TM gives NbCu₇ [Fm-3m] an energy of formation of 0.24 eV/atom.
BLYP predicts that La₂AgSb₂O [C2/m] (remark: doubtful: it includes the strain energy of another functional's geometry) has an energy of formation of -1.48 eV/atom.
DFT (PBEsol) gives AuBiTe [C2/c] (remark: doubtful: it relaxed to a cell whose proportions differ from the given one's by over 8%) an energy of formation of -0.12 eV/atom.
hybrid DFT (HSE06) gives Pd₃Al [Cmmm] (remark: doubtful: it includes the strain energy of another functional's geometry) an energy of formation of -0.70 eV/atom.
hybrid DFT (HSE06) gives BaCu₂TiS₄ [I222] an energy of formation of -1.26 eV/atom.
WC gives Y₄O₃ [I4/mmm] an energy of formation of -2.61 eV/atom.
hybrid DFT (HSE06) predicts that Rh₂RuAl₄ [R3m] (remark: doubtful: it includes the strain energy of another functional's geometry) has an energy of formation of -0.46 eV/atom.
hybrid DFT (HSE06) gives PbGeSO6 [P312] an energy of formation of -1.23 eV/atom.
DFT (PBEsol) gives YHfGe [P4/nmm] an energy of formation of -0.72 eV/atom.
Experiment gives NiPt (P4/mmm) a formation enthalpy of -19 kJ/mol, or -0.096 eV/atom (298 K, calorimetry). DFT (r2SCAN) gives NiPt [Amm2] an energy of formation of -0.03 eV/atom.
DFT (r2SCAN) predicts that Ti₅Cu₃ [P4/mmm] has an energy of formation of -0.10 eV/atom.
DFT (PBEsol) predicts that A15 V₃Au has an energy of formation of -0.08 eV/atom.
PET-MAD-S 1.6 (machine-learned potential) predicts that SnSb₂Se₂Te₂ [Imm2] has an energy of formation of -0.14 eV/atom.
MACE-MPA-0 (machine-learned potential) gives NbMo [Cmmm] an energy of formation of -0.08 eV/atom.
DFT (r2SCAN) gives Zn₄Pd₂GaAl [P-6m2] an energy of formation of -0.38 eV/atom.
DFT (r2SCAN) gives MnAg₅ [Amm2] (remark: not the ground state) an energy of formation of 0.04 eV/atom.
r²SCAN-L gives HfRh₆Ga [P4/mmm] (remark: doubtful: it includes the strain energy of another functional's geometry) an energy of formation of -0.51 eV/atom.
PET-OMat-S (machine-learned potential) gives Hg3GeS2Se2 [Cmmm] an energy of formation of -0.05 eV/atom.
LAK predicts that AlAsSiS [P3m1] (remark: doubtful: it includes the strain energy of another functional's geometry) has an energy of formation of -0.57 eV/atom.
rev-vdW-DF2 gives InBi₂Te₄ [R-3m] (R-3m ordered phase, 20% dissimilar pairs) an energy of formation of -0.21 eV/atom.
MACE-MPA-0 (machine-learned potential) gives Co4Ga3Pb [R-3m] an energy of formation of -0.01 eV/atom.
DFT (PBEsol) gives UTi₂ [Fd-3m] an energy of formation of 0.35 eV/atom.
DFT (LDA) predicts that TiMnCo2 [P4/mmm] has an energy of formation of -0.23 eV/atom.
PBEsol+D3(BJ) predicts that PbHgZnTe₃ [I4mm] (remark: doubtful: it includes the strain energy of another functional's geometry) has an energy of formation of -0.08 eV/atom.
DFT (r2SCAN) gives SrPtGa₆ [P4/mmm] an energy of formation of -0.56 eV/atom.
rev-vdW-DF2 predicts that Re₄S₅Se₂Te [P3m1] has an energy of formation of -0.23 eV/atom.
SevenNet-0 (machine-learned potential) predicts that RuFeCo₄ [Pmmm] has an energy of formation of 0.09 eV/atom.
DFT (r2SCAN) gives PbPo [F-43m] an energy of formation of -0.14 eV/atom.
DFT (r2SCAN) gives Sr₃Ta₂O₃S₄ [P6₃] an energy of formation of -2.40 eV/atom.
DFT (LDA) gives AgCd2GaS4 [Pm] an energy of formation of -0.62 eV/atom.
hybrid DFT (HSE06) gives Cs₂TeCl₂Br₄ [I4/mmm] an energy of formation of -1.26 eV/atom.
DFT (PBEsol) gives Ru₃Ag₂Co₇ [P3m1] an energy of formation of 0.22 eV/atom.